DFT results

At the r2SCAN level, AgAuIn2Te4 (space group I-4) (remark: doubtful: the gap is so narrow that the bands may be crossed or inverted) shows a calculated smallest valence-to-conduction band gap at the same k-point of 0.060 eV.

At the r2SCAN+D3(BJ) level, C₁₈H₁₆N₄O₂ (space group No. 2) (P = 2 GPa) shows a volume per atom of 8 A^3/atom. Experiment gives C18H16N4O2 (P-1) at ambient pressure a volume of 9.43 Å³/atom (293 K, diffraction).

According to r2SCAN, BaSc₂Te₄O₁₂ (space group No. 2) (-2.4% strain applied along the [100] axis) has a lattice parameter a of 5.506 Å, a b-axis length of 7.268 Å, a c of 8.071 Å, a crystal density of 4.799 g cm⁻³, an average nearest-neighbor distance ⟨dNN⟩ of 1.929 Å and a shortest bond length from Sc to its first coordination sphere of 2.063 Å.

According to PBEsol, Ni₂CuAl₆ (space group No. 71) has a bulk modulus B0 of 115 GPa.

At the SevenNet-0+D3(BJ) (machine-learned potential) level, C₁₁H₂₀N₂O₃ (space group No. 1) shows a volume per atom of 8 A^3/atom. Measurements on C11H20N2O3 (P1) find a volume of 8.64 Å³/atom (298 K, diffraction).

At the r2SCAN0 level, Sr₄Bi₂O (space group No. 107) shows a volume per atom of 31 A^3/atom.

According to HSE06, Ba₂PtNiSe₆ (space group No. 225) has an electronic density of states near the Fermi level (within about 0.2 eV) of 0.459 states/eV per atom.

At the r2SCAN level, InAs (space group Fm-3m) (on the lattice of InSb) shows an average nearest-neighbor distance ⟨dNN⟩ of 3.042 Å and an avg. NN distance at the As site (6 neighbors) of 3.042 Å.

According to HSE06, MnAgIn₂Te₄ (space group No. 121) (ε_biax = +3% in the (001) plane) has an electronic density of states near the Fermi level (within about 0.2 eV) of 0.285 states/eV per atom, a spin polarization ratio near the Fermi energy of -50.40 % and a maximum local spin moment of 4.434 μ_B.

At the vdW-DF-cx level, manganese trifluoride (space group No. 221) (AFM, alternating (110) planes) shows an electronic density of states near the Fermi level (within about 0.4 eV) of 0.365 states/eV per atom and a maximum local spin moment of 3.462 μ_B. In experiments on MnF3 (monoclinic, C2/c), the ordered moment is 4 μB (for Mn, neutron diffraction).

According to r2SCAN, SrCa7Ni4 (space group P1) has a volume per atom of 30 A^3/atom.

At the MACE-MPA-0+D3(BJ) (machine-learned potential) level, WMoSSe₃ (space group No. 6) (-0.8% strain applied along the [010] axis) shows a volume per atom of 20 A^3/atom.